DFT results

HSE06 predicts that Pt<sub>5</sub>GaP (space group P4/mmm, no. 123) (-1.5% axial strain in the [110] direction) has a calculated band gap of 0.00 eV.
Experiment gives unstrained Ag2ZnSiS4 (monoclinic, Pc) a band gap of 3.28 eV (direct). B1WC predicts that Ag2ZnSiS4 (space group Pmn21) (+2% biaxial strain in the (001) plane) has a calculated band gap of 2.40 eV.
r²SCAN predicts that ZrMoTiTe<sub>6</sub> (space group R3, no. 146) has a calculated band gap of 0.00 eV.
HSE06 predicts that Cs3KRb2Au3I3 (space group Cm) has a calculated band gap of 3.63 eV.
LDA predicts that VMo (space group Cmmm, no. 65) has a calculated band gap of 0.00 eV.
B1WC predicts that Li<sub>2</sub>SrPbAs<sub>2</sub> (space group P-3m1, no. 164) (in the unit cell of Li<sub>2</sub>SrPbSb<sub>2</sub>) has a calculated band gap of 0.82 eV.
PBEsol0 gives In<sub>4</sub>As<sub>3</sub>Sb (space group R3m, no. 160) (-1.5% biaxial strain parallel to (0001)) a calculated band gap of 0.23 eV.
rVV10 predicts that ReFe<sub>4</sub> (space group I4/mmm, no. 139) has a calculated band gap of 0.00 eV.
HSE06 gives half-Heusler TiCoAs (space group F-43m) (at 16 GPa) a calculated band gap of 1.92 eV.
HSE12s+SOC gives La<sub>4</sub>SnPb<sub>3</sub>O<sub>4</sub> (space group I4mm, no. 107) a calculated band gap of 0.00 eV.
Experiment gives HfSe2 (P-3m1) a band gap of 1.1 eV. HSE12 predicts that HfSe<sub>2</sub> (space group P6<sub>3</sub>mc, no. 186) has a calculated band gap of 1.46 eV.
PBEsol gives Li<sub>3</sub>ScBi<sub>2</sub> (space group P-3m1, no. 164) (in the unit cell of Li<sub>3</sub>TbBi<sub>2</sub>) a calculated band gap of 0.00 eV.
In the lab, NbAs (I41md) shows a band gap of 0 eV (metallic, no gap). MS1 gives NbAs (space group P4/nmm, no. 129) a calculated band gap of 0.00 eV.
PBEsol gives HfRuCu<sub>4</sub> (space group F-43m, no. 216) a calculated band gap of 0.00 eV.
HSE12s predicts that Pt2Co4AlGa5 (space group I4/mmm) has a calculated band gap of 0.00 eV.
In the lab, unstrained Ag2CdGeS4 (orthorhombic, Pna2_1, Pna21) shows a band gap of 2.32 eV. HSE06 predicts that Ag<sub>2</sub>CdGeS<sub>4</sub> (space group I-42m, no. 121) (in the unit cell of Ag<sub>2</sub>CdSnS<sub>4</sub>) has a calculated band gap of 1.59 eV.
HSE06 gives SrPdCl4 (space group I4/mcm) a calculated band gap of 2.57 eV.
HLE16 predicts that InBr3 (space group C2/m) has a calculated band gap of 3.21 eV.
HSE06 predicts that Cu2GaBO4 (space group I-4) (remark: doubtful) has a calculated band gap of 1.61 eV.
As measured, unstrained ZrAs (P63/mmc) has a band gap of 0 eV (metallic, no gap). rSCAN gives TiP-type ZrAs (space group P6<sub>3</sub>/mmc, no. 194) (sheared by +3.6% between the [11-20] and [0001] axes) a calculated band gap of 0.00 eV.
HSE06 predicts that BaMg<sub>2</sub>P<sub>2</sub> (space group I4/mmm, no. 139) has a calculated band gap of 1.32 eV.
HSE06 predicts that Ti<sub>3</sub>Pt<sub>4</sub> (space group I4/mmm, no. 139) (in the unit cell of Ti<sub>3</sub>Cu<sub>4</sub>) has a calculated band gap of 0.00 eV.
HSE06 predicts that RuPtAl<sub>2</sub> (space group Pmmm, no. 47) has a calculated band gap of 0.00 eV.
HSE06 gives Hf<sub>2</sub>ZrVN<sub>2</sub> (space group Pm, no. 6) a calculated band gap of 0.00 eV.
LDA (VWN) gives MnRh2Al3 (space group P4/mmm) (-1.5% biaxial strain in the (001) plane) a calculated band gap of 0.00 eV.
HSE06 predicts that SnB<sub>2</sub>TiS<sub>6</sub> (space group R-3, no. 148) (+1% biaxial strain in (0001), no Poisson relaxation) has a calculated band gap of 1.12 eV.
HISS predicts that delafossite CuInO2 (space group R-3m) (+0.75% uniaxial strain along [11-20]) has a calculated band gap of 2.66 eV.
HSE06 gives Na<sub>2</sub>PdClBr<sub>3</sub> (space group Amm2, no. 38) a calculated band gap of 2.10 eV.
HSE06 gives Zn<sub>5</sub>SSe<sub>3</sub>Te (space group R3m, no. 160) a calculated band gap of 1.36 eV.
r²SCAN predicts that Ca<sub>2</sub>OsO<sub>6</sub> (space group P-3, no. 147) (in the unit cell of Sr<sub>2</sub>OsO<sub>6</sub>) has a calculated band gap of 1.30 eV.
HSE06 predicts that Li<sub>2</sub>PbF<sub>6</sub> (space group P-31m, no. 162) has a calculated band gap of 5.56 eV.
mBEEF gives ScIn<sub>3</sub> (space group I4/mmm, no. 139) a calculated band gap of 0.00 eV.